At the PET-OMat-S (machine-learned potential) level, NiFe₂Mn (No. 166) shows a shear modulus (Hill average) of 87.98 GPa, a Young's modulus (Hill average) of 194.9 GPa, an elastic constant C11 of 230.2 GPa, an elastic constant C12 of 28.48 GPa, an elastic constant C13 of -13.40 GPa and an elastic constant C33 of 281.9 GPa.

According to PET-OMat-S+D3(BJ) (machine-learned potential), neutral interstitial potassium (Kᵢ) in dipotassium diselenide (No. 189) (36-atom simulation cell, K-rich chemical potentials) has a formation energy of -0.80 eV.

According to LC-ωPBE, TiZrS4 (C2/c) has a computed band gap of 5.89 eV.

At the HSE06 hybrid DFT level, a neutral phosphorus antisite on the aluminum site (PAl) (site 1 of 2) in Al₃Ga₃PAs₅ (No. 25) (24-atom cell, chemical potentials of the pure elements) (remark: doubtful: it includes the strain energy of another functional's geometry) shows a formation energy of 3.34 eV.

At the r2SCAN meta-GGA level, the (110) face of CaSrGe (No. 216) (t_film = 5.2 Å) shows an ionization energy of 2.86 eV.

At the HSE06 hybrid DFT level, the (110) face of Cu₂PtFe (No. 99) (t_film = 3.8 Å) shows a net magnetic moment of 0.97 μB/atom.

At the rev-vdW-DF2 level, CaMg5As4 (P-3m1) (remark: doubtful: it includes the strain energy of another functional's geometry) shows a formation energy of -0.81 eV/atom.

According to optB88-vdW, a slab cut parallel to the (112̄0) plane of BiZrHfSb (~10 Å thick, outermost Bi replaced by As) has a density of states within about 0.2 eV of the Fermi level of 0.721 states/eV per atom.

At the PET-OMAD-S (machine-learned potential) level, a neutral cadmium antisite on the mercury site (CdHg) in ordered Mg₀.₂₅Cd₀.₅Hg₀.₂₅Se (No. 25) (32-atom cell, chemical potentials of the pure elements) shows a formation energy of -0.75 eV.

According to HISS, the (101̄0) face of RuCrMo₂N₄ (No. 164) (t_film = 9.7 Å) has a net magnetic moment of 0.39 μB/atom.

At the r2SCAN+D3(BJ) level, a two-dimensional crystal of Mo₂W₂NbS₁₀ (No. 8) (thickness 1 layer) shows a formation energy of -0.99 eV/atom.

According to DFT (PBEsol), GaAl₂WHf₂ (No. 12) has a volume of 17.0 Å³/atom.

At the r2SCAN+SOC level, V substituting for Ta (site 2 of 3) in Ta5Nb2C7 (R-3m) (20% V) shows a density of states within about 0.4 eV of the Fermi level of 0.351 states/eV per atom.

According to r2SCAN meta-GGA, ordered Hf₀.₆₂₅Ti₀.₃₇₅C (No. 12) has a density of 9.547 g/cm³, a mean distance to the nearest neighbour of 2.288 Å, a lattice constant a of 11.04 Å, a lattice constant b of 6.367 Å, a lattice constant c of 5.602 Å and a β of the conventional cell of 90.04 °.

According to DFT (PBEsol), ordered Ba₀.₅Ca₀.₅PtGa (No. 164) has a lowest optical phonon at the zone centre (negative if imaginary) of 61.98 cm⁻¹.

At the HSE12 level, the (010) face of Pt₂Y₇Se₂ (No. 44) (t_film = 22.6 Å) shows a density of states within about 0.2 eV of the Fermi level of 0.563 states/eV per atom.

At the r2SCAN+D3(BJ) level, a two-dimensional crystal of VSCl (No. 12) (2-layer) shows a mean distance to the nearest neighbour of 2.350 Å, a height between the outermost atoms of 8.798 Å and a mean spacing of the layers of 5.882 Å.

According to r2SCAN meta-GGA, the (100) face of lanthanum cobaltate (No. 62) (t_film = 5.3 Å) has a computed smallest direct gap of 0.668 eV. In the lab, bulk LaCoO3 (rhombohedral distorted perovskite, R-3c) shows a band gap of 0.6 eV.

At the DFT-LDA level, a two-dimensional crystal of AlGaSe₃ (No. 36) (thickness 1 layer) (remark: doubtful: it includes the strain energy of another functional's geometry) shows a formation energy of -0.68 eV/atom.

At the PBEsol+SOC level, CoAs₂O₆ (No. 162) (remark: not the ground state) shows a largest spin moment on one atom of 2.631 μB and a largest orbital moment on one atom, in size of 0.208 μB. As measured, it has an ordered moment of 2.66 μB (for Co, low-temperature neutron powder diffraction).

According to DFT-LDA, zinc substituting for silicon (ZnSi) (next to 2 Si and 6 Zr) in zirconium disilicide (No. 15) (1 in every 20 substituted) (remark: doubtful: it includes the strain energy of another functional's geometry) has a substitution energy of 0.38 eV.

According to MACE-MPA-0 (machine-learned potential), Al₄PtSi (No. 166) has a lowest optical phonon at the zone centre (negative if imaginary) of 91.93 cm⁻¹.

According to MS-B86bl, the (001) face of PdCaAs₂ (No. 63) (t_film = 9.3 Å) has a work function of 3.84 eV.

According to r2SCAN meta-GGA, the (001) face of CuPt₂ (No. 139) (t_film = 22.3 Å) has a surface energy of 1.98 J/m2.